Computed values

PET-OMat-S (machine-learned potential) gives Ba₄SiSn₈TlZn₆ (I4̄2m) a shear modulus (Hill average) of 15.13 GPa, a Young's modulus (Hill average) of 40.34 GPa, an elastic constant C11 of 60.94 GPa, an elastic constant C12 of 29.98 GPa, an elastic constant C13 of 30.06 GPa and an elastic constant C33 of 60.10 GPa.

SevenNet-l3i5 (machine-learned potential) gives AgTa (P4/mmm) a shear modulus (Hill average) of 43.45 GPa, a Young's modulus (Hill average) of 119.8 GPa, an elastic constant C11 of 256.6 GPa, an elastic constant C12 of 118.2 GPa, an elastic constant C13 of 127.9 GPa and an elastic constant C33 of 224.4 GPa.

MACE-MPA-0 (machine-learned potential) predicts that CuS₆Y₃ (P1̄) has a shear modulus (Hill average) of 21.43 GPa, a Young's modulus (Hill average) of 57.58 GPa, a Poisson's ratio (Hill average) of 0.343, a longitudinal speed of sound in a polycrystal of 4.829 km/s, a transverse speed of sound in a polycrystal of 2.360 km/s and an elastic Debye temperature of 279.3 K.

HSE predicts that I₄KLa (P4/mmm) has a shear modulus (Hill average) of 8.13 GPa, a Young's modulus (Hill average) of 21.30 GPa, an elastic constant C11 of 37.55 GPa, an elastic constant C12 of 25.44 GPa, an elastic constant C13 of 6.93 GPa and an elastic constant C33 of 25.76 GPa.

GFN1-xTB (tight binding) predicts that AlAsB₃P₃ (Pmm2) has a shear modulus (Hill average) of 75.10 GPa, a Young's modulus (Hill average) of 188.2 GPa, a Poisson's ratio (Hill average) of 0.253, a Vickers hardness (empirical estimate) of 11.34 GPa, a longitudinal speed of sound in a polycrystal of 8.295 km/s and a transverse speed of sound in a polycrystal of 4.770 km/s.

MACE-MPA-0 (machine-learned potential) predicts that CdHg₃MgSe₅ (C222) has a shear modulus (Hill average) of 13.46 GPa, a Young's modulus (Hill average) of 36.20 GPa, a highest zone-centre vibration of the computed cell of 256.2 cm⁻¹, an energy relative to the Imm2 order of 2.077 meV/atom, a Poisson's ratio (Hill average) of 0.345 and a longitudinal speed of sound in a polycrystal of 3.018 km/s.

MACE-MPA-0 (machine-learned potential) gives SrFeSb2O6 (R3) (on the lattice of CaFeSb2O6) a shear modulus (Hill average) of 30.86 GPa, a Young's modulus (Hill average) of 82.98 GPa, an elastic constant C11 of 199.4 GPa, an elastic constant C12 of 128.2 GPa, an elastic constant C13 of 77.83 GPa and an elastic constant C33 of 65.15 GPa.

PET-OMat-S (machine-learned potential) predicts that AlGaNi₃Ta (P4mm) has a shear modulus (Hill average) of 57.61 GPa, a Young's modulus (Hill average) of 155.5 GPa, a Poisson's ratio (Hill average) of 0.349, a longitudinal speed of sound in a polycrystal of 5.048 km/s, a transverse speed of sound in a polycrystal of 2.428 km/s and an elastic Debye temperature of 347.0 K.

GGA-PBEsol predicts that NNa₉Te₃ (Pm3̄m) has a shear modulus (Hill average) of 14.45 GPa, a Young's modulus (Hill average) of 36.25 GPa, an elastic constant C11 of 40.66 GPa, an elastic constant C12 of 16.59 GPa and an elastic constant C44 of 16.33 GPa.

SevenNet-0 (machine-learned potential) predicts that Al₄CuPd₂ (R3̄m) has a shear modulus (Hill average) of 17.39 GPa, a Young's modulus (Hill average) of 49.94 GPa, an elastic constant C11 of 172.8 GPa, an elastic constant C12 of 120.1 GPa, an elastic constant C13 of 103.9 GPa and an elastic constant C33 of 165.6 GPa.

SevenNet-0 (machine-learned potential) predicts that Al₂As₃In₂Sb (Fmm2) has a shear modulus (Hill average) of 20.46 GPa, a Young's modulus (Hill average) of 54.26 GPa, a Poisson's ratio (Hill average) of 0.326, a Vickers hardness (empirical estimate) of 3.090 GPa, a longitudinal speed of sound in a polycrystal of 4.120 km/s and a transverse speed of sound in a polycrystal of 2.094 km/s.

SevenNet-l3i5 (machine-learned potential) predicts that Cu2HgSnTe4 (Ama2) has a shear modulus (Hill average) of 13.89 GPa, a Young's modulus (Hill average) of 37.46 GPa, a highest zone-centre vibration of the computed cell of 167.5 cm⁻¹, an energy relative to the I-42m order of 12.78 meV/atom, a Poisson's ratio (Hill average) of 0.349 and a longitudinal speed of sound in a polycrystal of 3.059 km/s.

r²SCAN predicts that ordered GaP₀.₅Sb₀.₅ (P3m1) has a shear modulus (Hill average) of 41.52 GPa, a Young's modulus (Hill average) of 102.7 GPa, an elastic constant C11 of 124.3 GPa, an elastic constant C12 of 39.12 GPa, an elastic constant C13 of 26.74 GPa and an elastic constant C33 of 153.2 GPa.

MACE-MPA-0 (machine-learned potential) gives NiS₄Y₅ (I4/m) a shear modulus (Hill average) of 45.33 GPa, a Young's modulus (Hill average) of 113.8 GPa, an elastic constant C11 of 154.4 GPa, an elastic constant C12 of 48.64 GPa, an elastic constant C13 of 30.15 GPa and an elastic constant C33 of 171.8 GPa.

PET-OMat-S (machine-learned potential) predicts that Au₂Se₂Sr (C2/c) (remark: doubtful) has a shear modulus (Hill average) of 7.40 GPa, a Young's modulus (Hill average) of 20.46 GPa, a Poisson's ratio (Hill average) of 0.382, a longitudinal speed of sound in a polycrystal of 2.215 km/s, a transverse speed of sound in a polycrystal of 0.967 km/s and an elastic Debye temperature of 108.6 K.

EAM (force field) gives NiTa₈ (I4/mmm) a shear modulus (Hill average) of 54.58 GPa, a Young's modulus (Hill average) of 147.9 GPa, an elastic constant C11 of 198.3 GPa, an elastic constant C12 of 151.8 GPa, an elastic constant C13 of 149.8 GPa and an elastic constant C33 of 236.0 GPa.

GGA-PBEsol gives ordered Rb₀.₂₅K₀.₇₅I (Cmmm) (in the RbTl₃I₄ lattice) a shear modulus (Hill average) of 6.35 GPa, a Young's modulus (Hill average) of 16.65 GPa, a Poisson's ratio (Hill average) of 0.311, a longitudinal speed of sound in a polycrystal of 2.588 km/s and a transverse speed of sound in a polycrystal of 1.356 km/s.

PET-OMat-S (machine-learned potential) gives RuCrIr6 (P4/mmm) (remark: not the ground state) a shear modulus (Hill average) of 203.7 GPa, a Young's modulus (Hill average) of 503.5 GPa, a highest zone-centre vibration of the computed cell of 249.1 cm⁻¹, a Poisson's ratio (Hill average) of 0.236, a longitudinal speed of sound in a polycrystal of 5.541 km/s and a transverse speed of sound in a polycrystal of 3.257 km/s.

GGA-PBEsol gives AsS₅W (C2/c) a shear modulus (Hill average) of 18.40 GPa, a Young's modulus (Hill average) of 46.51 GPa, a Poisson's ratio (Hill average) of 0.264, a longitudinal speed of sound in a polycrystal of 3.518 km/s, a transverse speed of sound in a polycrystal of 1.993 km/s and an elastic Debye temperature of 237.4 K.

SevenNet-0 (machine-learned potential) gives ordered Ta₀.₅Nb₀.₅Pt₇ (P1̄) a shear modulus (Hill average) of 44.22 GPa, a Young's modulus (Hill average) of 124.8 GPa, a Poisson's ratio (Hill average) of 0.412, a longitudinal speed of sound in a polycrystal of 3.874 km/s, a transverse speed of sound in a polycrystal of 1.501 km/s and an elastic Debye temperature of 201.5 K.

MACE-MPA-0 (machine-learned potential) predicts that Sn (Pm-3m) has a shear modulus (Hill average) of 16.17 GPa, a Young's modulus (Hill average) of 43.37 GPa, an elastic constant C11 of 110.3 GPa, an elastic constant C12 of 12.88 GPa, an elastic constant C44 of 6.02 GPa and a Poisson's ratio (Hill average) of 0.341. Measurements on Sn (I41/amd) find a Young's modulus of 45 GPa (approximate) and a Poisson's ratio of 0.36. Measurements on Sn (tetragonal, I41/amd) find a shear modulus of 18 GPa (298 K).

PET-OMat-S (machine-learned potential) predicts that FeSi₂Ta₂ (P4/mbm) has a shear modulus (Hill average) of 112.9 GPa, a Young's modulus (Hill average) of 286.1 GPa, an elastic constant C11 of 340.1 GPa, an elastic constant C12 of 184.2 GPa, an elastic constant C13 of 123.7 GPa and an elastic constant C33 of 310.3 GPa.

PET-OMAD-S (machine-learned potential) predicts that S₂ScSr (R3̄m) has a shear modulus (Hill average) of 47.32 GPa, a Young's modulus (Hill average) of 117.8 GPa, an elastic constant C11 of 132.6 GPa, an elastic constant C12 of 39.18 GPa, an elastic constant C13 of 55.74 GPa and an elastic constant C33 of 128.3 GPa.

PET-MAD-S 1.6 (machine-learned potential) gives Ta3Ge (I-4) (on the lattice of Ta3Si) a shear modulus (Hill average) of 84.04 GPa, a Young's modulus (Hill average) of 220.7 GPa, an elastic constant C11 of 293.0 GPa, an elastic constant C12 of 162.9 GPa, an elastic constant C13 of 128.2 GPa and an elastic constant C33 of 346.5 GPa.